DFT results

We ran HSE06 on MgAl$_{14}$O$_{18}$(NO$_{3}$)$_{2}$(OH)$_{6}$ (#2) and found that its calculated direct band gap is 2.63 eV.
When Cr$_{3}$Rh$_{2}$O$_{12}$ (#60) is calculated with r2SCAN+U, the calculated direct band gap is 0.74 eV and the calculated E$_{gap}$ with SO coupling is 0.72 eV.
When Sr4SnTe5 (C2/m) is calculated with HSE06, the calculated direct band gap is 2.67 eV and the calculated E$_{gap}$ with SO coupling is 2.32 eV.
We ran r2SCAN on MgAlO(BO3) (C2/m) and found that its calculated direct band gap is 5.89 eV.
When ordered Cs$_{0.5}$Rb$_{0.5}$CdBr$_{3}$ (#155) is calculated with HSE06, the calculated direct band gap is 2.25 eV.
When FeOsAs$_{4}$ (#10) is calculated with HSE06, the calculated direct band gap is 1.65 eV.
We ran HSE06 on HgSi$_{3}$C$_{3}$ (#223) and found that its calculated direct band gap is 2.45 eV.
When Mg2Zn2Te3I2 (I-4m2) is calculated with HSE06, the calculated direct band gap is 2.95 eV.
We ran HSE06 on tetragonal BaC2 (I4/mmm) and found that its calculated direct band gap is 3.42 eV.
When CsMgF3 (Pm-3m) is calculated with HSE06, the calculated direct band gap is 9.01 eV, the density is 4.77 g/cm³ and the energy relative to competing phases is 65 meV per atom.
When Be$_{2}$NiO$_{3}$ (#131) is calculated with HSEsol, the calculated direct band gap is 3.28 eV, the density is 4.55 g/cm³ and the energy relative to competing phases is 76 meV per atom.
When Li$_{2}$Zn$_{3}$GeP$_{4}$ (#111) is calculated with r2SCANh, the calculated direct band gap is 1.41 eV, the density is 3.89 g/cm³ and the energy relative to competing phases is 56 meV per atom.
We ran HSE06 on Li3AuZnAlAs3 (C2221) and found that its calculated direct band gap is 1.06 eV, its density is 5.58 g/cm³ and its energy relative to competing phases is 28 meV per atom.
When Sn4GeSbI (F222) is calculated with HSE06, the calculated direct band gap is 0.79 eV.
We ran HSE06 on lanthanum selenite (La$_{2}$(SeO$_{3}$)$_{3}$) (#9) and found that its calculated direct band gap is 5.62 eV.
When LiMgBr$_{3}$ (#148) is calculated with HSE06, the calculated direct band gap is 5.59 eV.
When MgAl$_{2}$Te$_{4}$ (#87) is calculated with HSE06+D3, the calculated direct band gap is 1.96 eV, the calculated E$_{gap}$ with SO coupling is 1.79 eV, the density is 4.74 g/cm³ and the energy relative to competing phases is 81 meV per atom.
We ran HSE06 on smirnite (Bi$_{2}$O$_{2}$(TeO$_{3}$)) and found that its calculated direct band gap is 3.14 eV and its calculated E$_{gap}$ with SO coupling is 3.07 eV. As measured, it has a band gap of 3.21 eV.
When AlNbO$_{3}$ (#187) is calculated with HSE06, the calculated direct band gap is 2.62 eV and the calculated E$_{gap}$ with SO coupling is 2.19 eV.
When Na$_{4}$SrBi$_{2}$ (#141) is calculated with HSE06+D3, the calculated direct band gap is 0.84 eV, the density is 4.98 g/cm³ and the energy relative to competing phases is 58 meV per atom.
We ran HSE06 on RbCuTe2Se2 (P212121) and found that its calculated direct band gap is 1.56 eV and its calculated E$_{gap}$ with SO coupling is 1.38 eV.
When BiMgVO$_{5}$ (#14) is calculated with HSE06, the calculated direct band gap is 4.52 eV, the density is 5.41 g/cm³ and the energy relative to competing phases is -21 meV per atom. As measured, it has a density of 5.455 g/cm³ (powder, calculated from X-ray cell, X-ray diffraction).
When ZnSb2 (P21/c) is calculated with HSE06, the calculated direct band gap is 0.90 eV.
We ran HSE06 on silicon disulfide (SiS$_{2}$) (#72) and found that its calculated direct band gap is 4.66 eV, its density is 1.60 g/cm³ and its energy relative to competing phases is -443 meV per atom. When SiS2 (orthorhombic, Ibam) is measured, the density is 2.02 g/cm³.